Computed values

## hexagonal Gd2O3 (P-3m1), -3.6% biaxial strain in the (10-10) plane
HSE results
remark: without LO-TO splitting
ω_max(Γ): 502 cm-1
experimental value: unstrained Gd2O3 (Ia-3): highest zone-centre phonon 569 cm⁻¹ (powder, Raman)

## K3H2F (P-3m1)
PET-MAD-S 1.6 (machine-learned potential) results
remark: without LO-TO splitting
ω_max(Γ): 801 cm-1

## BaO2 (Immm)
r²SCAN results
remark: without LO-TO splitting
ω_max(Γ): 870 cm-1
experimental value: BaO2 (I4/mmm): highest zone-centre phonon 843 cm⁻¹ (powder, Raman)

## HgPdAu6 (I4/mmm)
PET-MAD-S 1.6 (machine-learned potential) results
remark: without LO-TO splitting
ω_max(Γ): 135 cm-1

## BiGa3Te6 (R3m)
rVV10 results
remark: without LO-TO splitting
ω_max(Γ): 155 cm-1

## PtNi5 (P-6m2)
MEAM (force field) results
remark: without LO-TO splitting
ω_max(Γ): 293 cm-1

## YFeO3 (R-3c)
PET-OMat-S (machine-learned potential) results
remark: without LO-TO splitting
ω_max(Γ): 634 cm-1

## Fr2KAsH2F4 (I4/mmm)
r²SCAN results
remark: without LO-TO splitting
ω_max(Γ): 1217 cm-1

## Mg2CuAlSe4 (I-42m)
PET-OMAD-S (machine-learned potential) results
remark: without LO-TO splitting
ω_max(Γ): 341 cm-1

## MgO2 (Cmcm)
GGA-PBEsol results
remark: without LO-TO splitting
ω_max(Γ): 893 cm-1

## CeSnO4 (P4/mmm)
rVV10+U+SOC results
remark: without LO-TO splitting
ω_max(Γ): 583 cm-1

## CaFeF6 (R-3)
r²SCAN results
remark: without LO-TO splitting
ω_max(Γ): 589 cm-1

## Ga2AlN3 (P3m1), +1.5% uniaxial strain along [0001]
GGA-PBEsol results
remark: without LO-TO splitting
ω_max(Γ): 728 cm-1

## MgSnSe2 (R-3m)
PET-OMAD-S (machine-learned potential) results
remark: without LO-TO splitting
ω_max(Γ): 229 cm-1

## In3Ga3As2Sb4 (Pmm2)
r²SCAN results
remark: without LO-TO splitting
ω_max(Γ): 230 cm-1

## Sr2NCl (P63/mmc)
r²SCAN results
remark: without LO-TO splitting
ω_max(Γ): 453 cm-1

## GaAl3PSb3 (Cm)
PET-OMat-S (machine-learned potential) results
remark: without LO-TO splitting
ω_max(Γ): 393 cm-1

## HfWO4 (Cmmm)
PET-OMat-S (machine-learned potential) results
remark: doubtful: it relaxed to a cell whose proportions differ from the given one's by over 8%; without LO-TO splitting
ω_max(Γ): 738 cm-1

## Pd3FeCu2 (P4/mmm)
r²SCAN results
remark: without LO-TO splitting
ω_max(Γ): 229 cm-1

## Cd3Zn2SeTe4 (I-4m2)
SG4 results
remark: without LO-TO splitting
ω_max(Γ): 192 cm-1

## ScTa5 (Cmmm)
r²SCAN results
remark: without LO-TO splitting
ω_max(Γ): 230 cm-1

## RbKZn2P2 (P-3m1)
LDA results
remark: without LO-TO splitting
ω_max(Γ): 346 cm-1

## CoSi2 (I4/mcm), at 6 GPa
GGA-PBEsol results
remark: without LO-TO splitting
ω_max(Γ): 460 cm-1

## Sc2SnGeO7 (Cm)
GGA-PBEsol results
remark: without LO-TO splitting
ω_max(Γ): 933 cm-1